Simulation summary

| compound | space group | case | functional | formation energy per atom [eV per atom] | measured |
|---|---|---|---|---|---|
| YMoO3 | #62 | - | r²SCAN | -2.81 | - |
| cubic Dy2O3 | - | spin polarisation off | r²SCAN+U | -4.00 | Dy2O3 (Ia-3): formation enthalpy -1863.1 kJ/mol (298 K) |
| ErHg2Sn | #123 | - | r²SCAN+rVV10 | -0.47 | - |
| YTi7Nb8C16 | #2 | - | PBEsol | -0.72 | - |
| Co3Ru4 | R-3m | - | r²SCAN | 0.33 | - |
| KAg2SbS4 | #154 | - | r²SCAN+rVV10 | -0.48 | - |
| Gd3NCl6 | #2 | - | r²SCAN | -2.50 | - |
| Hf5Ga3 | #193 | - | r²SCAN | -0.52 | formation enthalpy -360 kJ/mol, or -0.47 eV per atom (give or take 0.022, by direct synthesis calorimetry) |
| HfZr2Se6 | #164 | - | r²SCAN+rVV10 | -1.56 | - |
| Pt2TiSi | #194 | - | r²SCAN | -0.91 | - |
| Ti3N2 | Immm | - | r²SCAN | -1.67 | - |
| hexagonal ZnTiO3 | - | - | r²SCAN | -2.66 | formation enthalpy -309.1 kcal/mol (298 K) |
| Fe6Ga5 | #12 | - | r²SCAN | -0.11 | - |
| FeSi-type RuGe | - | - | r²SCANh | -0.36 | - |
| Hg24Cd7CrSe32 | #8 | - | r²SCAN+rVV10 | -0.34 | - |
| Ti8AlC4 | #87 | - | r²SCAN | -0.74 | - |